When Li1 Tl1 in No. 227 is calculated with LDA, the density of states N(E) averaged over approximately EF ± 0.2 eV is 0.307 states/eV per atom and the mean Fermi speed is 6.284 10⁵ m/s. In experiments on Co (cubic close-packed (fcc), nanocrystalline, Fm-3m), the ordered moment is 1.8 μB (film, 21.6 nm, for Co, 300 K, SQUID magnetometry). When fcc cobalt is calculated with LDA, the density of states N(E) averaged over approximately EF ± 0.2 eV is 1.110 states/eV per atom, the mean Fermi speed is 3.822 10⁵ m/s, the spin polarization near the Fermi level is -70.77 % and the highest spin moment of any atom is 1.598 μB. When RhCuAl4 in P4/mmm (at 3 GPa) is calculated with LDA, the density of states N(E) averaged over approximately EF ± 0.2 eV is 0.459 states/eV per atom. When Cd1 In8 Ni1 in No. 21 is calculated with LDA, the density of states N(E) averaged over approximately EF ± 0.2 eV is 0.433 states/eV per atom. When body-centered cubic titanium is calculated with PBE, the density of states N(E) averaged over approximately EF ± 0.2 eV is 2.316 states/eV per atom and the mean Fermi speed is 2.972 10⁵ m/s. When Pt in Fm-3m is calculated with PBEsol, the density of states N(E) averaged over approximately EF ± 0.2 eV is 1.815 states/eV per atom and the mean Fermi speed is 4.265 10⁵ m/s. When Cr1 Ru3 Si4 in No. 146 is calculated with PBE, the density of states N(E) averaged over approximately EF ± 0.2 eV is 0.498 states/eV per atom, the spin polarization near the Fermi level is -21.09 % and the highest spin moment of any atom is 1.362 μB. When Co2 Ga5 Ru3 in No. 166 (+3% isotropic strain within the (0001) plane) is calculated with PBE (remark: doubtful), the density of states N(E) averaged over approximately EF ± 0.2 eV is 0.638 states/eV per atom. We ran PBEsol on epsilon-titanium hydride in No. 139 and found that its density of states N(E) averaged over approximately EF ± 0.2 eV is 0.422 states/eV per atom. When ordered Ta0.8Nb0.2C in No. 166 is calculated with PBEsol, the density of states N(E) averaged over approximately EF ± 0.2 eV is 0.340 states/eV per atom. When Au1 Ni3 Sn4 in No. 10 is calculated with LAK, the density of states N(E) averaged over approximately EF ± 0.2 eV is 0.458 states/eV per atom. We ran PBE on Ru7Co in P4/mmm (+0.8% uniaxial strain along [001]) and found that its density of states N(E) averaged over approximately EF ± 0.2 eV is 1.118 states/eV per atom. When HfTiGe2 in Amm2 (+2% biaxial strain in the (001) plane) is calculated with PBE, the density of states N(E) averaged over approximately EF ± 0.2 eV is 0.529 states/eV per atom, the E(ε) − E(0) is 10.30 meV/atom and the average in-plane stress (σxx + σyy)/2 (tensile > 0) is 4.227 GPa. When WReS4 in P-6m2 is calculated with rev-vdW-DF2, the density of states N(E) averaged over approximately EF ± 0.2 eV is 0.632 states/eV per atom. We ran PBE on Ge2 Ir1 Pt3 Si2 in No. 6 (+2% isotropic strain within the (001) plane) and found that its density of states N(E) averaged over approximately EF ± 0.2 eV is 0.284 states/eV per atom, its E(ε) − E(0) is 10.15 meV/atom and its average in-plane stress (σxx + σyy)/2 (tensile > 0) is 5.076 GPa. We ran AM05 on copper indium oxide in No. 99 (remark: doubtful) and found that its density of states N(E) averaged over approximately EF ± 0.2 eV is 0.266 states/eV per atom and its mean Fermi speed is 6.070 10⁵ m/s.